ordered MoSeTe0.5S0.5, two-dimensional crystal, biaxial in-plane strain ε = +1.5% | DFT (PBE) | calculated energy gap 0.00 eV
HfO6Pb2Sn [No. 25], +2% biaxial strain parallel to (010) | HSE06@PBE | calculated energy gap 3.88 eV
AgAl [No. 166] | DFT-LDA | calculated energy gap 0.00 eV
t-zirconia, -3% biaxial strain parallel to (001) | PBE0@PBE | calculated energy gap 7.02 eV [experimental value: unstrained ZrO2 (tetragonal, P42/nmc): band gap 5.8 eV]
Ga3P2Sb [No. 156] | MS2 (remark: doubtful: the gap is so narrow that the bands may be crossed or inverted) | calculated energy gap 0.10 eV [experimental value: Ga3P2Sb (alloy, F-43m): band gap 1.7 eV (film, spectroscopic ellipsometry)]
Cd2TeSe [P-4m2], -3.6% biaxial strain in the (110) plane | HSE06@PBE | calculated energy gap 1.09 eV
2H-silicon carbide, initial structure: wurtzite | HSEsol | calculated energy gap 3.09 eV [experimental value: band gap 3.33 eV (2H, indirect)]
ordered NbMoS2.5Se1.5 [No. 156] | PBE+D3(BJ) | calculated energy gap 0.00 eV
S2Se2SnZr [No. 6], +1.2% biaxial strain parallel to (100) | hybrid DFT (HSE06) (remark: doubtful: so small a gap may close between the k-points) | calculated energy gap 0.08 eV
ordered Ba0.5Ca0.5TiO3 [No. 123], +1% biaxial strain parallel to (001) | HSE06+D3(BJ) | calculated energy gap 3.28 eV
CdO2Pb, two-dimensional crystal, biaxial in-plane strain ε = +1% | rev-vdW-DF2 | calculated energy gap 1.42 eV
ordered Zr0.5Ti0.5Ge0.5Si1.5 [No. 5] | DFT (PBEsol) | calculated energy gap 0.00 eV
ordered MoS0.25Te1.75 [No. 6] | HSE06@PBE | calculated energy gap 0.96 eV
FeSi-type osmium monosilicide | HSE06@PBE | calculated energy gap 1.07 eV [experimental value: band gap 0.34 eV (cubic FeSi type, 300 K)]
CuPt-ordered In0.5Al0.5P, -1.2% biaxial strain parallel to (0001) | PW91 | calculated energy gap 1.25 eV [experimental value: In0.5Al0.5P (alloy, F-43m): smallest direct gap 2.69 eV (film, 5 K)]
ordered Ta0.5Nb0.5N [No. 164], sheared by +0.75% between the [1-100] and [0001] axes | DFT (PBE) | calculated energy gap 0.00 eV
potassium trisulfide (K2S3) [No. 36] | DFT (PBEsol) | calculated energy gap 1.20 eV
CaGa2Li [No. 216] | DFT (PBEsol) | calculated energy gap 0.00 eV
CSiTaV [No. 160], 10 GPa | DFT (PBEsol) | calculated energy gap 0.00 eV
Ga2S2Te [No. 109] | HSE06@PBE | calculated energy gap 2.86 eV
BGaNP [No. 156], 5 GPa | GW (G₀W₀@PBE) | calculated energy gap 1.48 eV
In4GaAlN6 [Cm], +2% uniaxial strain along [001] | HSE06@PBE | calculated energy gap 1.26 eV
Na6Sn2Zn [No. 12], +1.2% biaxial strain parallel to (010) | optB88-vdW | calculated energy gap 0.00 eV
rocksalt silver chloride, -0.75% [110] uniaxial strain | PBEsol+D3 | calculated energy gap 0.68 eV [experimental value: unstrained AgCl (rock-salt, Fm-3m): band gap 3.2 eV (300 K, indirect)]
HfZrSe4, sheet | WC | calculated energy gap 0.43 eV
NbO6Pb2Ru [No. 123], 1.5 GPa | DFT (PBEsol) | calculated energy gap 0.00 eV
ordered Hf0.75Zr0.25 [No. 25], 2 GPa | DFT (PBEsol) | calculated energy gap 0.00 eV
CuAlAs2P2 [C2], -1% biaxial strain in the (001) plane | DFT (PBEsol) | calculated energy gap 0.95 eV
LaBi3O8 [Cm] | vdW-DF2 | calculated energy gap 0.75 eV
ordered In0.75Ga0.25Se0.75S0.25, two-dimensional crystal | HSE06@PBE | calculated energy gap 2.47 eV
lithium thiophosphate (Li3PS4) [No. 121] | BLYP+D3(BJ) | calculated energy gap 2.75 eV
ScCu2GaO4 [P-3m1], +3% biaxial strain in the (0001) plane, other dimensions held | hybrid DFT (HSE06) | calculated energy gap 1.98 eV